First-principles data

Within hybrid DFT (HSE06), SnPbSSe [No. 10] (-0.8% equibiaxial strain in (010)) is found to have a strain energy of 1.765 meV/atom and a mean in-plane stress σ_∥ (positive = tensile) of -0.625 GPa.
half-Heusler BiCoZr (-2% uniaxial strain parallel to [110]) was studied in AM05, where its calculated VBM–CBM gap equals 0.97 eV.
Within DFT (PBEsol), NiRhMo₂ [No. 139] is found to have a Voigt–Reuss–Hill shear modulus of 119.5 GPa, a Young's modulus (Voigt–Reuss–Hill average) of 313.7 GPa, a C11 of 356.4 GPa, a C12 of 257.0 GPa, a C13 of 219.2 GPa and a C33 of 400.3 GPa.
Within PET-MAD-S 1.6 (machine-learned potential), Ga₃AuSc₄ [No. 123] is found to have a ΔE_f of -0.68 eV per atom.
NaGaGeO4 [I-4] was studied in DFT (r2SCAN), where its m_h* (harmonic average over directions) equals 2.663 m₀.
Within MACE-MPA-0 (machine-learned potential), Hf₃SrBaSe₈ [No. 8] (cell parameters taken from BaSrHf₃S₈) (remark: without LO-TO splitting) is found to have an ω_max(Γ) of 236 1/cm.
Within DFT (PBEsol), NiMgP [No. 194] is found to have a lowest zone-centre optic mode frequency (negative when imaginary) of 80.15 1/cm.
Zn₂CuHf₃ [No. 123] was studied in MACE-MPA-0 (machine-learned potential), where its Voigt–Reuss–Hill shear modulus equals 47.20 GPa, its Young's modulus (Voigt–Reuss–Hill average) equals 124.1 GPa, its C11 equals 138.0 GPa, its C12 equals 95.72 GPa, its C13 equals 98.39 GPa and its C33 equals 142.8 GPa.
Within DFT (r2SCAN), GaPO₄ [No. 82] is found to have an atomic volume of 15.0 Å³/atom. As measured, GaPO4 (P3121) has a volume of 12.60 Å³/atom (173 K, diffraction).
Within PBEsol+DMFT, CoPdAs [F-43m] is found to have a maximum PM-phase persistent d-shell moment of 0.324 Bohr magnetons, a largest instantaneous d-shell magnetic moment of 1.482 Bohr magnetons and an effective mass enhancement of 1.499.
Within DFT (PBEsol), BaO [No. 194] is found to have an atomic volume of 24.1 Å³/atom.
Within revTPSS, ZnMgO₂ [No. 123] (-1% uniaxial strain parallel to [110]) is found to have a calculated VBM–CBM gap of 1.64 eV. When Mg0.5Zn0.5O (alloy) is measured, the band gap is 4.5 eV (film, metastable solid solution).